{"compound": "PbHg2SeTe2", "space_group": "P3m1", "method": "SCAN", "near-Fermi-level density of states (DOS, window half-width ≈ 0.2 eV) [states/eV per atom]": 0.325}
{"compound": "rhombohedral Al5N2PAs2", "space_group": "R3m", "method": "HSE03", "calculated VBM–CBM gap [eV]": 0.00}
{"compound": "trigonal SrGaSb", "space_group": "P3m1", "method": "optB86b-vdW", "V/N [Å³/atom]": 29.2}
{"compound": "rhombohedral Pb4MgS5", "space_group": "R-3m", "method": "PET-MAD-S 1.6 (machine-learned potential)", "single-crystal elastic constant C44 [GPa]": 41.19, "Poisson's ratio (Voigt–Reuss–Hill average)": 0.300, "longitudinal sound velocity vl (polycrystalline) [km s⁻¹]": 3.764, "polycrystalline transverse sound velocity [km s⁻¹]": 2.010, "Debye temperature from elastic constants [K]": 229.0}
{"compound": "orthorhombic La2Ag2Al", "space_group": "Immm", "method": "DFT-HSE06", "calculated VBM–CBM gap [eV]": 0.00}
{"compound": "rhombohedral MnHgSe2", "space_group": "R-3m", "method": "DFT-PBEsol", "minimum optical phonon frequency ω_min at the Γ point (imaginary modes negative) [cm-1]": 13.49}
{"compound": "Rb3Li2I5", "space_group": "Immm", "method": "PET-OMat-S (machine-learned potential)", "V/N [Å³/atom]": 40.1}
{"compound": "monoclinic Cu2ZnGeSe3Te", "space_group": "Cm", "method": "HSEsol", "remark": "doubtful", "calculated VBM–CBM gap [eV]": 0.71}
{"compound": "monoclinic Ba3Zn2P4", "space_group": "C2/m", "method": "HISS", "calculated minimum direct energy gap [eV]": 0.560, "hole effective mass (harmonic mean over directions) [m0]": 0.327}
{"compound": "B20 manganese silicide", "space_group": "P213", "system": "(001)-plane biaxial strain: +1.5%", "method": "DFT-PBEsol", "total magnetic moment per atom [Bohr magnetons per atom]": 0.47, "lab value": "unstrained MnSi (cubic B20, P213): saturation moment per atom = 0.2 μB (single crystal, SQUID magnetometry)"}
{"compound": "tetragonal Ti2RhNi", "space_group": "P4/mmm", "method": "DFT-HSE06", "bulk modulus K [GPa]": 196}
{"compound": "rhombohedral Zn2SnSiO6", "space_group": "R3", "system": "(11-20)-plane biaxial strain: +3.6%", "method": "DFT-PBEsol", "remark": "without LO-TO splitting", "ω_max(Γ) [cm-1]": 702}
{"compound": "tetragonal HfNbPd", "space_group": "P4/nmm", "method": "DFT-PBEsol", "remark": "without LO-TO splitting", "ω_max(Γ) [cm-1]": 227}
{"compound": "tetragonal MoRh2Zn", "space_group": "P4/mmm", "method": "DFT-HSE06", "near-Fermi-level density of states (DOS, window half-width ≈ 0.2 eV) [states/eV per atom]": 0.464, "mean Fermi velocity ⟨vF⟩ [10⁵ m/s]": 6.766, "Voigt–Reuss–Hill shear modulus [GPa]": 117.5, "VRH Young's modulus [GPa]": 301.9, "single-crystal elastic constant C11 [GPa]": 426.9, "single-crystal elastic constant C12 [GPa]": 121.1}
{"compound": "tetragonal ZnTl2Se4", "space_group": "I-4", "system": "at the lattice parameters of ZnIn2Se4", "method": "DFT-r2SCAN", "calculated minimum direct energy gap [eV]": 0.599}
{"compound": "monoclinic ordered Sn0.5Ge0.25Si0.25", "space_group": "C2", "system": "uniaxial strain ε = +1.2% along [100]", "method": "DFT-r2SCAN", "ΔE vs. the undeformed cell [meV/atom]": 1.231, "longitudinal stress in uniaxial tension (+) or compression (−) [GPa]": 1.175}
{"compound": "cubic SrPdCu4", "space_group": "F-43m", "method": "SevenNet-0 (machine-learned potential)", "bulk modulus K [GPa]": 97}
{"compound": "orthorhombic TiRh5", "space_group": "Cmmm", "method": "DFT-HSE06", "enthalpy of formation [eV/atom]": -0.53}
{"compound": "hexagonal ordered Si0.5Ge0.5", "space_group": "P-6m2", "system": "(0001)-plane biaxial strain: +1%", "method": "DFT-HSE06", "calculated minimum direct energy gap [eV]": 0.980, "ΔE vs. the undeformed cell [meV/atom]": 2.710, "avg. in-plane stress (+ = tension) [GPa]": 2.120}
{"compound": "tetragonal Cs2Na2SIBr", "space_group": "I4mm", "method": "DFT-PBEsol", "minimum optical phonon frequency ω_min at the Γ point (imaginary modes negative) [cm-1]": 15.39, "direction-averaged optical dielectric constant": 3.142, "mean long-wavelength refractive index": 1.773, "extraordinary minus ordinary refractive index": 0.056}
{"compound": "rhombohedral Cu2MoBr6", "space_group": "R-3", "system": "(0001)-plane biaxial strain: +2.4%", "method": "HSE06+D3(BJ)", "remark": "doubtful", "calculated VBM–CBM gap [eV]": 0.43}
{"compound": "hexagonal Zr3O2S", "space_group": "P63/mmc", "method": "DFT-PBEsol", "remark": "without LO-TO splitting", "ω_max(Γ) [cm-1]": 445}
{"compound": "cubic AgCoP", "space_group": "F-43m", "method": "SCAN+rVV10", "near-Fermi-level density of states (DOS, window half-width ≈ 0.2 eV) [states/eV per atom]": 0.401, "mean Fermi velocity ⟨vF⟩ [10⁵ m/s]": 6.869, "spin polarization P close to the Fermi level [%]": 8.10, "largest on-site spin moment [μB]": 1.615}
{"compound": "rhombohedral Sc4Ga3N7", "space_group": "R3m", "method": "DFT-PBEsol", "remark": "without LO-TO splitting", "ω_max(Γ) [cm-1]": 671}
{"compound": "tetragonal ordered AlAs0.8Sb0.2", "space_group": "I-4m2", "method": "WC", "remark": "doubtful: it includes the strain energy of another functional's geometry", "enthalpy of formation [eV/atom]": -0.39}
{"compound": "trigonal ZrTaSnSe6", "space_group": "P3m1", "method": "r2SCAN+rVV10", "minimum optical phonon frequency ω_min at the Γ point (imaginary modes negative) [cm-1]": 19.68}
{"compound": "orthorhombic Cu3Al", "space_group": "Pmm2", "method": "EAM (force field)", "remark": "doubtful: it relaxed to a cell whose proportions differ from the given one's by over 8%", "V/N [Å³/atom]": 13.1}
{"compound": "CsCl-type VRu", "system": "(111)-plane biaxial strain: -2%", "method": "SCAN+rVV10", "V/N [Å³/atom]": 12.9, "lab value": "unstrained VRu (Pm-3m): volume = 13.50 Å³/atom (diffraction)"}
{"compound": "tetragonal LaLuS2", "space_group": "P4/mmm", "method": "DFT-PBEsol", "single-crystal elastic constant C13 [GPa]": 23.62, "single-crystal elastic constant C33 [GPa]": 250.6, "single-crystal elastic constant C44 [GPa]": 17.63, "direction-averaged ωp [eV]": 6.249, "in-plane Drude plasma frequency [eV]": 6.200, "Drude ħω_p (c-axis component) [eV]": 6.345}
{"compound": "trigonal carborundum", "space_group": "P3m1", "system": "(11-20)-plane biaxial strain: +3%", "method": "DFT-HSE06", "calculated VBM–CBM gap [eV]": 2.35, "lab value": "unstrained SiC (2H, P63mc): band gap = 3.33 eV"}
{"compound": "orthorhombic YScAg2S4", "space_group": "Cmm2", "method": "DFT-HSE06", "frequency of the highest optical mode at Γ in the computed cell [cm-1]": 317.8, "enthalpy of mixing ΔH_mix from the P-421m end members YAgS2 and ScAgS2 [meV/atom]": 4.619}
{"compound": "orthorhombic Ti8Pb3Ge", "space_group": "Imm2", "method": "DFT-PBEsol", "near-Fermi-level density of states (DOS, window half-width ≈ 0.4 eV) [states/eV per atom]": 1.011, "enthalpy of mixing ΔH_mix from the P63/mmc end members Ti2Ge and Ti2Pb [meV/atom]": 13.46}